r2SCAN+rVV10 shifted to the HSE06 gap gives Zn$_2$PtBr$_8$ (zinc platinum bromide) (#12) a refractive index n (λ → ∞) of 2.40, a high-frequency dielectric constant of 5.77, a 589 nm refractive index of 2.95, a static electronic birefringence of 0.264, a birefringence value (Δn) at λ = 589 nm of 0.584 and an energy at which direct absorption first reaches 1 per micrometre of 2.38 eV.
r2SCAN shifted to the HSE06 gap gives K$_3$P$_6$N$_{11}$ (#213) a refractive index n (λ → ∞) of 1.82, a high-frequency dielectric constant of 3.30, a 589 nm refractive index of 1.84, an Abbe number (ν$_d$) of 48, an energy at which direct absorption first reaches 1 per micrometre of 6.02 eV and a theoretical onset–gap separation (E$_{onset}$ − E$_{gap}$) of 0.62 eV.
r2SCAN shifted to the HSE06 gap predicts that Li3GaF6 (C2/c) has a refractive index n (λ → ∞) of 1.40, a high-frequency dielectric constant of 1.96, a 589 nm refractive index of 1.40, a static electronic birefringence of 0.007, a birefringence value (Δn) at λ = 589 nm of 0.007 and an Abbe number (ν$_d$) of 110.
r2SCAN shifted to the HSE06 gap predicts that LiY5S8 (I-4) has a refractive index n (λ → ∞) of 2.61, a high-frequency dielectric constant of 6.79, a 589 nm refractive index of 2.77, a static electronic birefringence of 0.029, a birefringence value (Δn) at λ = 589 nm of 0.031 and an Abbe number (ν$_d$) of 12.
r2SCAN shifted to the HSE06 gap gives BaCrThN$_4$ (barium chromium thorium nitride) (#11) a refractive index n (λ → ∞) of 2.51, a high-frequency dielectric constant of 6.28, a 589 nm refractive index of 2.68, a static electronic birefringence of 0.197, a birefringence value (Δn) at λ = 589 nm of 0.252 and an Abbe number (ν$_d$) of 10.
r2SCAN shifted to the HSE06 gap gives AgSbSO$_2$F$_6$ (#14) a refractive index n (λ → ∞) of 1.56, a high-frequency dielectric constant of 2.42, a 589 nm refractive index of 1.57, a static electronic birefringence of 0.116, a birefringence value (Δn) at λ = 589 nm of 0.125 and an Abbe number (ν$_d$) of 41.
r2SCAN shifted to the HSE06 gap predicts that PbCrO4 (Pnma) has a refractive index n (λ → ∞) of 2.30, a high-frequency dielectric constant of 5.30, a 589 nm refractive index of 2.44, a static electronic birefringence of 0.099, a birefringence value (Δn) at λ = 589 nm of 0.148 and an Abbe number (ν$_d$) of 11. In the lab, PbCrO4 (crocoite, P21/c) shows a refractive index of 2.36 (at 589 nm, anisotropic crystal) and a size of the birefringence of 0.37 (single crystal).
r2SCAN+rVV10 shifted to the HSE06 gap predicts that ScAlSe3 (Ama2) has a refractive index n (λ → ∞) of 2.46, a high-frequency dielectric constant of 6.07, a 589 nm refractive index of 2.68, a static electronic birefringence of 0.138, a birefringence value (Δn) at λ = 589 nm of 0.212 and an energy at which direct absorption first reaches 1 per micrometre of 2.52 eV.
r2SCAN+rVV10 shifted to the HSE06 gap predicts that Cs$_3$AcU$_2$S$_9$ (cesium actinium uranium sulfide) (#164) has a refractive index n (λ → ∞) of 2.74, a high-frequency dielectric constant of 7.53, a 589 nm refractive index of 2.32, a static electronic birefringence of 0.098, a birefringence value (Δn) at λ = 589 nm of 1.100 and an energy at which direct absorption first reaches 1 per micrometre of 1.53 eV.
r2SCAN+U+rVV10 shifted to the HSE06 gap gives FeBr2Cl (Imm2) a refractive index n (λ → ∞) of 2.16, a high-frequency dielectric constant of 4.66, a 589 nm refractive index of 2.39, a static electronic birefringence of 0.188, a birefringence value (Δn) at λ = 589 nm of 0.278 and an energy at which direct absorption first reaches 1 per micrometre of 2.65 eV.
r2SCAN shifted to the HSE06 gap gives AgF (silver fluoride) (#193) a refractive index n (λ → ∞) of 2.10, a high-frequency dielectric constant of 4.42, a 589 nm refractive index of 2.52, a static electronic birefringence of 0.159, a birefringence value (Δn) at λ = 589 nm of 0.562 and an energy at which direct absorption first reaches 1 per micrometre of 2.10 eV. In the lab, AgF (Fm-3m) shows a refractive index of 1.73 and an electronic permittivity of 2.99 (low temperature).
r2SCAN+U shifted to the HSE06 gap gives MgNi$_4$O$_8$ (magnesium nickel oxide) (#166) a refractive index n (λ → ∞) of 2.57, a high-frequency dielectric constant of 6.59, a 589 nm refractive index of 2.85, a static electronic birefringence of 0.438, a birefringence value (Δn) at λ = 589 nm of 0.564 and an energy at which direct absorption first reaches 1 per micrometre of 2.51 eV.
r2SCAN shifted to the HSE06 gap predicts that Na$_2$Te$_4$O$_9$ (#2) has a refractive index n (λ → ∞) of 2.01, a high-frequency dielectric constant of 4.03, a 589 nm refractive index of 2.07, a static electronic birefringence of 0.192, a birefringence value (Δn) at λ = 589 nm of 0.219 and an Abbe number (ν$_d$) of 22.
r2SCAN shifted to the HSE06 gap gives LaBi$_3$V$_4$O$_{16}$ (lanthanum bismuth vanadium oxide) (#21) a refractive index n (λ → ∞) of 2.22, a high-frequency dielectric constant of 4.91, a 589 nm refractive index of 2.30, a static electronic birefringence of 0.223, a birefringence value (Δn) at λ = 589 nm of 0.257 and an Abbe number (ν$_d$) of 20.
r2SCAN shifted to the HSE06 gap predicts that Sr$_5$(BO$_3$)$_3$Cl (#20) has a refractive index n (λ → ∞) of 1.69, a high-frequency dielectric constant of 2.87, a 589 nm refractive index of 1.71, a static electronic birefringence of 0.011, a birefringence value (Δn) at λ = 589 nm of 0.011 and an Abbe number (ν$_d$) of 61.
r2SCAN+rVV10 shifted to the HSE06 gap predicts that K$_3$TaTe$_3$S (#160) has a refractive index n (λ → ∞) of 2.31, a high-frequency dielectric constant of 5.35, a 589 nm refractive index of 2.73, a static electronic birefringence of 0.175, a birefringence value (Δn) at λ = 589 nm of 0.493 and an energy at which direct absorption first reaches 1 per micrometre of 2.00 eV.
r2SCAN+rVV10 shifted to the HSE06 gap predicts that TlRe$_3$Se$_4$Cl$_2$ (#2) has a refractive index n (λ → ∞) of 2.97, a high-frequency dielectric constant of 8.82, a 589 nm refractive index of 3.33, a static electronic birefringence of 0.197, a birefringence value (Δn) at λ = 589 nm of 0.347 and an energy at which direct absorption first reaches 1 per micrometre of 2.39 eV.
r2SCAN+rVV10 shifted to the HSE06 gap predicts that LuBr$_2$Cl (#5) has a refractive index n (λ → ∞) of 1.84, a high-frequency dielectric constant of 3.40, a 589 nm refractive index of 1.88, a static electronic birefringence of 0.033, a birefringence value (Δn) at λ = 589 nm of 0.037 and an Abbe number (ν$_d$) of 33.
r2SCAN+rVV10 shifted to the HSE06 gap predicts that NaPb$_2$ScCl$_8$ (sodium lead scandium chloride) (#10) has a refractive index n (λ → ∞) of 1.90, a high-frequency dielectric constant of 3.62, a 589 nm refractive index of 1.96, a static electronic birefringence of 0.014, a birefringence value (Δn) at λ = 589 nm of 0.012 and an Abbe number (ν$_d$) of 23.
r2SCAN+rVV10 shifted to the HSE06 gap predicts that C$_{18}$H$_{13}$ClN$_2$O (#2) has a refractive index n (λ → ∞) of 2.00, a high-frequency dielectric constant of 3.99, a 589 nm refractive index of 2.43, a static electronic birefringence of 0.731, a birefringence value (Δn) at λ = 589 nm of 1.511 and an energy at which direct absorption first reaches 1 per micrometre of 2.14 eV.
r2SCAN shifted to the HSE06 gap gives Sr$_2$CuZn$_2$P$_3$ (strontium copper zinc phosphide) (#194) a refractive index n (λ → ∞) of 3.03, a high-frequency dielectric constant of 9.19, a 589 nm refractive index of 3.54, a static electronic birefringence of 0.148, a birefringence value (Δn) at λ = 589 nm of 0.283 and an energy at which direct absorption first reaches 1 per micrometre of 2.31 eV.
r2SCAN+rVV10 shifted to the HSE06 gap predicts that KIn$_2$Br$_3$ (potassium indium bromide) (#139) has a refractive index n (λ → ∞) of 2.20, a high-frequency dielectric constant of 4.83, a 589 nm refractive index of 2.50, a static electronic birefringence of 0.095, a birefringence value (Δn) at λ = 589 nm of 0.254 and an energy at which direct absorption first reaches 1 per micrometre of 2.19 eV.
r2SCAN+U shifted to the HSE06 gap predicts that Ti$_3$V$_2$O$_9$ (titanium vanadium oxide) (#15) has a refractive index n (λ → ∞) of 2.41, a high-frequency dielectric constant of 5.83, a 589 nm refractive index of 2.60, a static electronic birefringence of 0.072, a birefringence value (Δn) at λ = 589 nm of 0.063 and an energy at which direct absorption first reaches 1 per micrometre of 2.51 eV.
r2SCAN+rVV10 shifted to the HSE06 gap predicts that RbAgLa$_2$Br$_8$ (rubidium silver lanthanum bromide) (#10) has a refractive index n (λ → ∞) of 1.84, a high-frequency dielectric constant of 3.39, a 589 nm refractive index of 1.89, a static electronic birefringence of 0.100, a birefringence value (Δn) at λ = 589 nm of 0.115 and an Abbe number (ν$_d$) of 25.
r2SCAN+rVV10 shifted to the HSE06 gap predicts that K3Pr2DyTe6 (C2/m) has a refractive index n (λ → ∞) of 2.51, a high-frequency dielectric constant of 6.28, a 589 nm refractive index of 2.84, a static electronic birefringence of 0.185, a birefringence value (Δn) at λ = 589 nm of 0.347 and an energy at which direct absorption first reaches 1 per micrometre of 2.68 eV.
r2SCAN shifted to the HSE06 gap gives FrVTeO$_6$ (#74) a refractive index n (λ → ∞) of 2.34, a high-frequency dielectric constant of 5.48, a 589 nm refractive index of 2.55, a static electronic birefringence of 0.315, a birefringence value (Δn) at λ = 589 nm of 0.454 and an Abbe number (ν$_d$) of 6.8.
r2SCAN+U+rVV10 shifted to the HSE06 gap predicts that FeI$_3$Br$_4$ (#44) has a refractive index n (λ → ∞) of 2.26, a high-frequency dielectric constant of 5.09, a 589 nm refractive index of 2.72, a static electronic birefringence of 0.576, a birefringence value (Δn) at λ = 589 nm of 1.010 and an energy at which direct absorption first reaches 1 per micrometre of 2.03 eV.
r2SCAN shifted to the HSE06 gap predicts that MgSeO$_3$ (#62) has a refractive index n (λ → ∞) of 1.91, a high-frequency dielectric constant of 3.64, a 589 nm refractive index of 1.94, a static electronic birefringence of 0.173, a birefringence value (Δn) at λ = 589 nm of 0.185 and an Abbe number (ν$_d$) of 41.
r2SCAN+U shifted to the HSE06 gap predicts that V$_3$O$_4$F$_2$ (#7) has a refractive index n (λ → ∞) of 2.48, a high-frequency dielectric constant of 6.17, a 589 nm refractive index of 3.32, a static electronic birefringence of 0.277, a birefringence value (Δn) at λ = 589 nm of 1.481 and an energy at which direct absorption first reaches 1 per micrometre of 1.86 eV.
r2SCAN+rVV10 shifted to the HSE06 gap predicts that NdSmBr$_5$ (neodymium samarium bromide) (#11) has a refractive index n (λ → ∞) of 2.35, a high-frequency dielectric constant of 5.51, a 589 nm refractive index of 2.13, a static electronic birefringence of 0.332, a birefringence value (Δn) at λ = 589 nm of 0.408 and an energy at which direct absorption first reaches 1 per micrometre of 1.08 eV.
r2SCAN shifted to the HSE06 gap with spin–orbit coupling predicts that Na2BaPbCl6 (R3) has a refractive index n (λ → ∞) of 1.78, a high-frequency dielectric constant of 3.17, a 589 nm refractive index of 1.82, a static electronic birefringence of 0.029, a birefringence value (Δn) at λ = 589 nm of 0.033 and an Abbe number (ν$_d$) of 25.
r2SCAN shifted to the HSE06 gap predicts that Li$_6$RuN$_4$ (lithium ruthenium nitride) (#137) has a refractive index n (λ → ∞) of 2.56, a high-frequency dielectric constant of 6.56, a 589 nm refractive index of 3.88, a static electronic birefringence of 0.315, a birefringence value (Δn) at λ = 589 nm of 0.713 and an energy at which direct absorption first reaches 1 per micrometre of 1.81 eV.